Computed values

Q: What does MACE-MPA-0 (machine-learned potential) give for monoclinic sodium nickel oxide ((001) plane strained biaxially by +0.75%)?
A: The strain energy is 1.132 meV per atom and the direction-averaged in-plane stress σip (positive for tension) is 2.317 GPa.

Q: What does rVV10 give for Sn2WTaS8 (space group P3m1)?
A: The minimum optical phonon frequency ω_min at the Γ point (imaginary modes negative) is -58.97 cm-1.

Q: What does PBEsol give for Mg2MnN3 (space group P-1)?
A: The largest atomic spin magnetic moment is 0.932 Bohr magnetons.

Q: What does HSE06 give for gurimite (barium orthovanadate) ((0001) plane strained biaxially by -2%)?
A: The unit-cell edge length a is 5.693 Å, the lattice constant c is 21.54 Å, the ρ is 5.289 g/cm3, the mean nearest-neighbor separation is 1.923 Å, the shortest center-to-vertex distance in the V coordination polyhedron is 1.690 Å and the longest V bond length in the first coordination shell is 1.703 Å.
In the lab, unstrained Ba3V2O8 (R-3m) shows a = 5.785, c = 21.317 Å (powder X-ray diffraction). In the lab, unstrained Ba3V2O8 (hexagonal, R-3m) shows a density of 5.14 g/cm³ (298 K).

Q: What does HSE06 give for Sn3TiS7Se (space group R3m) (+2% uniaxial deformation along [0001])?
A: The calculated direct band gap is 1.424 eV, the strain energy is 2.344 meV per atom and the applied uniaxial stress (σ > 0 for tension) is 1.728 GPa.

Task: estimate the PBEsol result for MnPb2 (space group I4/mcm) (remark: not the ground state).
Answer: incompressibility 45 GPa

Q: What does HSE06 give for ZnMn2TiO6 (space group R3)?
A: The V/N is 10.3 Å³/atom.

Task: estimate the r2SCAN result for ZrCoGe (space group Pnma) (+1% uniaxial strain along [010]).
Answer: DOS within ~0.4 eV of EF 0.676 states/eV per atom, strain energy 1.056 meV per atom and applied uniaxial stress (σ > 0 for tension) 1.989 GPa